Calculated properties

Formula & Space group & System & expt. & Method & Remark & Result \\
\hline
PbMg₃S₄ & R3m & at 2 GPa & - & DFT (PBE) & - & unit-cell parameter a 4.029 Å; c 42.30 Å; density 3.420 g/cm³; average nearest-neighbour interatomic distance 2.483 Å; shortest Pb nearest-neighbour distance 2.751 Å; d_max from Pb to its first coordination shell 3.013 Å \\
TiCl₄ & P2/c & - & TiCl4 (P21/c): volume = 29.62 Å³/atom (150 K, diffraction) & vdW-DF-cx & - & average volume per atom 25 Å³/atom \\
HfZrTi₂O₈ & Pmm2 & - & - & r2SCAN meta-GGA & - & E_f -3.4 eV atom⁻¹ \\
In₅AlP₆ & Cm & - & - & SevenNet-0 (machine-learned potential) & - & wavenumber of the lowest-lying optical phonon at the Brillouin zone centre (negative if imaginary) 61.89 cm-1 \\
Sb₂SSeTe & - & 2D sheet, +4.5% biaxial strain in its plane & - & DFT-LDA & doubtful & valence band maximum below the vacuum level 5.4 eV \\
Na₂PtO₂ & Immm & +2.4% biaxial strain in the (001) plane & - & DFT (PBEsol) & doubtful & hole effective mass (harmonic mean over directions) 2.308 m₀ \\
T-YTaO4 & I41/a & - & - & DFT (PBEsol) & - & wavenumber of the lowest-lying optical phonon at the Brillouin zone centre (negative if imaginary) 71.41 cm-1; mean clamped-ion dielectric constant 4.689; directionally averaged long-wavelength refractive index 2.165; optical birefringence (extraordinary minus ordinary) -0.049 \\
PbBr₂ & Pnma & -2% uniaxial strain along [100] & - & HSE06@PBE & - & calculated minimum vertical band gap 3.339 eV \\